DFT results

## RuFe₂ZnC [P4/mmm], +3.6% uniaxial strain along [001]
GGA-PBEsol results
volume: 11 Å³/atom

## CoZrO₃ [R3̄]
GGA-PBEsol results
largest spin moment on one atom: 2.493 μB

## SnTeS₄ [P1̄], +1% biaxial strain in the (100) plane, other dimensions held
evGW@r2SCAN results
computed band gap: 1.8 eV

## Cr₄AgZnSe₈ [F4̄3m]
LDA results
formation energy: -0.4 eV/atom

## PdAl₈ [I4/mmm]
r²SCAN results
density: 3.826 g/cm³
mean distance to the nearest neighbour: 2.754 Å
lattice constant a: 8.387 Å
lattice constant c: 3.977 Å
mean distance from the Pd site to its 12 nearest neighbours: 2.772 Å

## Co₂WGe₂ [I4/mmm]
HSE results
volume: 13 Å³/atom

## Br (bromine) [Cmce]
HSE06+D3 results
volume: 36 Å³/atom
measured: volume = 32.99 Å³/atom (170 K, diffraction)

## Ba2Pd3Bi3 [Immm]
vdW-DF3-opt1 results
remark: doubtful: it includes the strain energy of another functional's geometry
formation energy: -0.7 eV/atom